Compound; Space group; System; expt.; Theory; Result
Ni₃NbTi₂; Amm2, #38; -; -; PET-OMat-S (machine-learned potential); average volume per atom 13.9 Å3/atom
C2P4O4Se3; C2/c; -; -; r2SCAN+D3(BJ); calculated band gap 0.83 eV
SrGeF6; Fm-3m; -; -; r2SCAN meta-GGA; ν (Hill average) 0.334
VNi2Si; P21/m; at 15 GPa; -; DFT (PBEsol); average volume per atom 10.7 Å3/atom
Ru₂YAsP; I4mm, #107; -; -; HSE06 hybrid DFT; calculated band gap 0.00 eV
Bi₂Zn₂Mg; P-3m1, #164; -; -; PET-OMAD-S (machine-learned potential); "second-order elastic constant C44 4.47 GPa; ν (Hill average) 0.415; vL (polycrystal) 2.665 km/s; isotropic aggregate VS 1.016 km/s; Debye temperature from elastic constants 117.6 K"
Mo₂WTaS₈; P3m1, #156; -; -; rVV10; bulk elastic modulus 58 GPa
BiYLa₂O₄Te₂; Amm2, #38; -2% uniaxial strain along [010]; -; DFT (PBEsol); average volume per atom 20.2 Å3/atom
Mg₂AsN₃; Cmc2₁, #36; -; -; HSE06+BSE; "reflectance at 589 nm 15.08 %; refractive index at a wavelength of 589 nm 2.269"
Ga₅NPAs₃; P1, #1; P1 order with 40% unlike pairs; -; r2SCAN meta-GGA; configurational energy relative to the ordered Cm structure containing 42% unlike pairs 2.614 meV atom⁻¹
massicot (plumbous oxide); -; at 2 GPa; PbO (P4/nmm) at ambient pressure: smallest direct gap 2.84 eV (300 K, optical absorption); DFT-LDA; calculated lowest direct bandgap 2.034 eV
CsGeSbI₆; P312, #149; -; -; r2SCAN+D3(BJ); calculated lowest direct bandgap 2.713 eV
ordered BCl₁.₅I₁.₅; P-6, #174; at 1 GPa; -; HSE06+D3; "cell length a 6.759 Å; c-axis lattice parameter 6.626 Å; density ρ 3.223 g/cc; mean nearest-neighbour distance 1.917 Å"
AlIn₃N₃P; P3m1, #156; -; -; r2SCAN meta-GGA; "cell length a 3.561 Å; c-axis lattice parameter 11.93 Å; density ρ 5.630 g/cc; mean nearest-neighbour distance 2.119 Å"
Ca2CdSn; Fm-3m; -; -; DFT (PBEsol); average volume per atom 26.8 Å3/atom
W₃VS₇Te; P3m1, #156; -; -; HSE06+D3(BJ); magnetization M 0.08 μ_B/atom